{"compound": "Fe2NiPt5", "space_group": "Pbam, no. 55", "method": "r²SCAN", "cell volume per atom [Å3/atom]": 14}
{"compound": "Sr3LaZn4", "space_group": "P4/mmm", "method": "r²SCAN", "cell volume per atom [Å3/atom]": 28}
{"compound": "C7H15ClN2O", "space_group": "P21, no. 4", "method": "r²SCAN+rVV10", "cell volume per atom [Å3/atom]": 9}
{"compound": "C16H10F10KNO", "space_group": "P-1, no. 2", "method": "r²SCAN+rVV10", "cell volume per atom [Å3/atom]": 11}
{"compound": "La2FeRhSi2", "space_group": "P-4m2", "method": "r²SCAN", "cell volume per atom [Å3/atom]": 21}
{"compound": "Pb2MnAlO2(BO3)2", "space_group": "P21/c, no. 14", "method": "r²SCAN+U", "cell volume per atom [Å3/atom]": 12}
{"compound": "Tl3PrDy2Te6", "space_group": "C2/m, no. 12", "method": "r²SCAN+rVV10", "cell volume per atom [Å3/atom]": 35}
{"compound": "VW2Mo", "space_group": "Fm-3m, no. 225", "method": "r²SCAN", "cell volume per atom [Å3/atom]": 15}
{"compound": "LaBi2RuO8", "space_group": "Cmmm, no. 65", "method": "r²SCAN", "cell volume per atom [Å3/atom]": 15}
{"compound": "FeCoP4", "space_group": "P2/m, no. 10", "method": "r²SCAN", "cell volume per atom [Å3/atom]": 13}
{"compound": "Dy3GaO6", "space_group": "Cmc21, no. 36", "method": "r²SCAN", "cell volume per atom [Å3/atom]": 13, "experimental value": "volume 13.43 Å³/atom (diffraction)"}
{"compound": "Ir4Pt", "space_group": "Immm, no. 71", "method": "r²SCAN", "cell volume per atom [Å3/atom]": 14}
{"compound": "Ti8VGe2", "space_group": "C2/m, no. 12", "method": "r²SCAN", "cell volume per atom [Å3/atom]": 17}
{"compound": "C10H12N2", "space_group": "Cc, no. 9", "method": "r²SCAN+rVV10", "cell volume per atom [Å3/atom]": 8, "experimental value": "volume 8.86 Å³/atom (100 K, diffraction)"}
{"compound": "Ca2Cu3Ga4", "space_group": "Fmmm, no. 69", "method": "r²SCAN", "cell volume per atom [Å3/atom]": 18}
{"compound": "SrYRu2Si2", "space_group": "P4mm, no. 99", "method": "r²SCAN", "cell volume per atom [Å3/atom]": 21}
{"compound": "Pr3CCl5", "space_group": "C2/c", "method": "r²SCAN+rVV10", "cell volume per atom [Å3/atom]": 26}
{"compound": "Pd6SnBi2", "space_group": "I4mm", "method": "r²SCAN", "cell volume per atom [Å3/atom]": 19}
{"compound": "YSn", "space_group": "Pnma, no. 62", "method": "r²SCAN", "cell volume per atom [Å3/atom]": 28}
{"compound": "IrInGa", "space_group": "Pnma, no. 62", "method": "r²SCAN", "cell volume per atom [Å3/atom]": 17}
{"compound": "NiMnTaO6", "space_group": "P42nm", "method": "r²SCAN+U", "cell volume per atom [Å3/atom]": 10}
{"compound": "C11H8AgN5O3", "space_group": "P-1", "method": "r²SCAN+rVV10", "cell volume per atom [Å3/atom]": 10}
{"compound": "La2FeGe4", "space_group": "Amm2, no. 38", "method": "r²SCAN", "cell volume per atom [Å3/atom]": 22}
{"compound": "MnIr2Al3", "space_group": "P4/mmm, no. 123", "method": "r²SCAN", "cell volume per atom [Å3/atom]": 14}
{"compound": "ZrMn4P2", "space_group": "P42/mnm", "method": "r²SCAN", "cell volume per atom [Å3/atom]": 13}
{"compound": "ThCoBN", "space_group": "P4/nmm, no. 129", "method": "r²SCAN", "cell volume per atom [Å3/atom]": 12}
{"compound": "Ba2NiH6", "space_group": "Cmce, no. 64", "method": "r²SCAN", "cell volume per atom [Å3/atom]": 14}
{"compound": "Sc3CoAg", "space_group": "Fmmm, no. 69", "method": "r²SCAN", "cell volume per atom [Å3/atom]": 19}
{"compound": "K3Zn2FeF9", "space_group": "C2/m, no. 12", "method": "r²SCAN+U", "cell volume per atom [Å3/atom]": 14}
{"compound": "C20H24CdCl2N8", "space_group": "P-1, no. 2", "method": "r²SCAN+rVV10", "cell volume per atom [Å3/atom]": 10}
{"compound": "CuPtS2", "space_group": "Pmna, no. 53", "method": "r²SCAN", "cell volume per atom [Å3/atom]": 18}
{"compound": "C10H18CdN4O8", "space_group": "C2/m", "method": "r²SCAN+rVV10", "cell volume per atom [Å3/atom]": 9}